Simulation summary

crystal; space group; case; theory; remark; atomic volume [Å3/atom]; experiment
F6 N1 O2 Pt1; Cmmm, orthorhombic; at 8 GPa; r²SCAN+D3(BJ); -; 10.6; -
AlB3N4; R3m; -; DFT (r2SCAN); -; 7.0; -
Mo1 N1; F-43m, cubic; -; MS2; -; 12.4; Mo1 N1 (P63mc): volume = 10.01 Å³/atom (diffraction)
O7 Sb2 Sr2; C2/m, monoclinic; -; PET-OMat-S (machine-learned potential); -; 18.6; -
Ni6Ga2Zn; C2/m; -; DFT (PBEsol); -; 11.3; -
Cu1 Gd1 Mg2; I4/mmm, tetragonal; -; DFT (r2SCAN); -; 20.6; -
Ba1 Cu1 Sn2; Cmcm, orthorhombic; -; DFT (PBEsol); -; 26.3; -
Bi1 Na1 O6 Sn2; C2/m, monoclinic; -; DFT (PBEsol); -; 16.3; -
Re1 S4 Se2 Ta2; P3m1, trigonal; -; rev-vdW-DF2; -; 20.0; -
Br6 K1 Re1; R-3, rhombohedral; -1% biaxial strain in the (0001) plane; DFT (PBEsol); -; 31.3; -
Gd1 Ni1 O2; P4/mmm, tetragonal; at 8 GPa; DFT (PBEsol); -; 11.0; -
UGa; Cmmm; started as Cmmm; DFT (PBEsol); doubtful; 19.1; UGa (Cmcm): volume = 21.03 Å³/atom (diffraction)
Ir2 Mo5 Nb1; P-4m2, tetragonal; -; DFT (PBEsol); -; 15.3; -
Li10 P2 S12 Si1; P4_2mc, tetragonal; -; MACE-MPA-0 (machine-learned potential); -; 19.6; -
Ba2 Mn1 S6 U1; Fm-3m, cubic; -; DFT (r2SCAN); -; 25.0; -
Sn1 V2; I4/mmm, tetragonal; -; r²SCAN-L; -; 15.8; -